Calculated properties

Q: What does HSE06 give for ordered Hf₂Ni₂Al₀.₅Ga₀.₅Sb (No. 82)?
A: The mass density is 10.05 g/cm³, the average nearest-neighbor distance ⟨d_NN⟩ is 2.554 Å, the cell length a is 5.973 Å, the c-axis length is 11.94 Å, the average distance d_avg from Al to the 4 nearest atoms is 2.574 Å and the average distance d_avg from Ga to the 4 nearest atoms is 2.598 Å.

Task: estimate the r²SCAN result for Ge₈Si₇C (No. 160).
Answer: mass density 4.048 g/cm³, average nearest-neighbor distance ⟨d_NN⟩ 2.318 Å, cell length a 3.855 Å, c-axis length 75.52 Å and average Ge-site bond length (first coordination sphere) 2.368 Å

Q: What does rVV10 give for V₃S₂ (No. 139)?
A: The mass density is 4.733 g/cm³, the average nearest-neighbor distance ⟨d_NN⟩ is 2.439 Å, the cell length a is 3.118 Å, the c-axis length is 15.66 Å and the mean distance between the sulfur site and the 5 closest atoms is 2.439 Å.

Task: estimate the HSE06 result for ZrSi₃C₄ (No. 115).
Answer: mass density 3.977 g/cm³, average nearest-neighbor distance ⟨d_NN⟩ 1.935 Å, cell length a 3.185 Å, c-axis length 9.198 Å and mean distance between the zirconium site and the 4 closest atoms 2.139 Å

Task: estimate the r²SCAN result for HfZn₃ (No. 139).
Answer: mass density 9.906 g/cm³, average nearest-neighbor distance ⟨d_NN⟩ 2.732 Å and average distance d_avg from Zn to the 12 nearest atoms 2.872 Å

Q: What does r²SCAN give for MnNi₄ (No. 71)?
A: The mass density is 8.614 g/cm³, the average nearest-neighbor distance ⟨d_NN⟩ is 2.457 Å, the cell length a is 2.574 Å, the unit-cell parameter b is 3.417 Å, the c-axis length is 12.70 Å and the mean distance between the manganese site and the 12 closest atoms is 2.539 Å.

Task: estimate the HSE06 result for Cs₅RbCl₂Br₄ (No. 12).
Answer: mass density 3.390 g/cm³, average nearest-neighbor distance ⟨d_NN⟩ 3.525 Å, cell length a 8.828 Å, unit-cell parameter b 15.25 Å, c-axis length 8.825 Å and lattice parameter β (conventional cell) 109.9 deg

Q: What does PBEsol give for ordered GaTe₀.₅Se₀.₅ (No. 99)?
A: The mass density is 6.291 g/cm³, the average nearest-neighbor distance ⟨d_NN⟩ is 2.655 Å, the cell length a is 3.932 Å, the c-axis length is 5.908 Å and the mean distance between the gallium site and the 6 closest atoms is 2.852 Å.

Task: estimate the r²SCAN result for SrAu₂MgGe (No. 44).
Answer: mass density 8.645 g/cm³, average nearest-neighbor distance ⟨d_NN⟩ 2.751 Å, cell length a 4.194 Å, unit-cell parameter b 4.454 Å, c-axis length 11.90 Å and mean distance between the magnesium site and the 4 closest atoms 2.747 Å

Q: What does r²SCAN give for full-Heusler LiIrGa₂?
A: The mass density is 10.27 g/cm³, the average nearest-neighbor distance ⟨d_NN⟩ is 2.610 Å, the cell length a is 6.028 Å and the mean distance between the iridium site and the 8 closest atoms is 2.610 Å.
In experiments on it, a = 6.004 Å (diffraction).

Task: estimate the r²SCAN result for Ti3AsN2 (P63/mmc).
Answer: mass density 5.850 g/cm³, average nearest-neighbor distance ⟨d_NN⟩ 2.189 Å, cell length a 3.125 Å, c-axis length 16.55 Å and mean distance between the arsenic site and the 12 closest atoms 2.862 Å

Q: What does r²SCAN give for ordered In₀.₂₅Ga₀.₂₅Al₀.₅Sb (No. 115)?
A: The mass density is 4.905 g/cm³, the average nearest-neighbor distance ⟨d_NN⟩ is 2.695 Å, the cell length a is 4.429 Å, the c-axis length is 12.52 Å and the mean distance between the antimony site and the 4 closest atoms is 2.713 Å.

Task: estimate the r²SCAN result for Fe₉Al₂Zn (No. 164).
Answer: mass density 7.125 g/cm³, average nearest-neighbor distance ⟨d_NN⟩ 2.572 Å, cell length a 5.152 Å, c-axis length 6.307 Å, average distance d_avg from Zn to the 12 nearest atoms 2.574 Å and average distance d_avg from Al to the 12 nearest atoms 2.576 Å

Q: What does r²SCAN give for ScPtNiZn (No. 119)?
A: The mass density is 10.36 g/cm³, the average nearest-neighbor distance ⟨d_NN⟩ is 2.704 Å, the cell length a is 4.014 Å, the c-axis length is 7.248 Å and the mean distance between the nickel site and the 12 closest atoms is 2.749 Å.

Q: What does r²SCAN give for MoRu₃Si₂ (No. 123)?
A: The mass density is 9.653 g/cm³, the average nearest-neighbor distance ⟨d_NN⟩ is 2.518 Å, the cell length a is 2.869 Å, the c-axis length is 9.513 Å and the mean distance between the molybdenum site and the 14 closest atoms is 2.859 Å.

Q: What does r²SCAN give for ordered Rb₀.₅Li₀.₅TlBr₀.₅Cl₁.₅ (No. 6)?
A: The mass density is 4.370 g/cm³, the average nearest-neighbor distance ⟨d_NN⟩ is 2.811 Å, the cell length a is 8.015 Å, the unit-cell parameter b is 4.239 Å, the c-axis length is 8.166 Å and the lattice parameter β (conventional cell) is 109.7 deg.

Q: What does r²SCAN give for V₃Te (No. 223)?
A: The mass density is 7.979 g/cm³, the average nearest-neighbor distance ⟨d_NN⟩ is 2.516 Å, the cell length a is 4.887 Å and the mean distance between the vanadium site and the 14 closest atoms is 2.840 Å.

Q: What does r²SCAN give for ordered Zn₀.₂₅Cd₀.₇₅O (No. 221)?
A: The mass density is 7.851 g/cm³, the average nearest-neighbor distance ⟨d_NN⟩ is 2.311 Å, the cell length a is 4.621 Å, the average distance d_avg from Zn to the 6 nearest atoms is 2.311 Å and the average distance d_avg from Cd to the 6 nearest atoms is 2.311 Å.

Q: What does r²SCAN give for MnZn₃O₄ (No. 215)?
A: The mass density is 5.390 g/cm³, the average nearest-neighbor distance ⟨d_NN⟩ is 1.983 Å, the cell length a is 4.596 Å, the average distance d_avg from Zn to the 4 nearest atoms is 1.976 Å and the average distance d_avg from Mn to the 4 nearest atoms is 2.034 Å.

Task: estimate the HSE06 result for SrTiV₂O₈ (No. 164).
Answer: mass density 3.467 g/cm³, average nearest-neighbor distance ⟨d_NN⟩ 1.782 Å, cell length a 5.485 Å, c-axis length 6.717 Å and mean distance between the titanium site and the 6 closest atoms 1.934 Å

Q: What does PBEsol give for RaCu₂Cl₆ (No. 71)?
A: The mass density is 4.374 g/cm³, the average nearest-neighbor distance ⟨d_NN⟩ is 2.359 Å, the cell length a is 5.097 Å, the unit-cell parameter b is 5.421 Å, the c-axis length is 15.55 Å and the mean distance between the copper site and the 6 closest atoms is 2.477 Å.

Q: What does r²SCAN give for BaSrHfPtO6 (Cm)?
A: The mass density is 8.618 g/cm³, the average nearest-neighbor distance ⟨d_NN⟩ is 2.158 Å, the cell length a is 9.942 Å, the unit-cell parameter b is 5.738 Å, the c-axis length is 5.751 Å and the lattice parameter β (conventional cell) is 125.3 deg.

Task: estimate the r²SCAN result for MgCdHgSnO₄ (No. 8).
Answer: mass density 7.242 g/cm³, average nearest-neighbor distance ⟨d_NN⟩ 2.063 Å, cell length a 11.86 Å, unit-cell parameter b 3.403 Å, c-axis length 5.979 Å and lattice parameter β (conventional cell) 98.90 deg

Q: What does r²SCAN give for In₄GaAlNP₅ (No. 8)?
A: The mass density is 4.532 g/cm³, the average nearest-neighbor distance ⟨d_NN⟩ is 2.338 Å, the cell length a is 20.68 Å, the unit-cell parameter b is 3.954 Å, the c-axis length is 6.880 Å and the lattice parameter β (conventional cell) is 109.2 deg.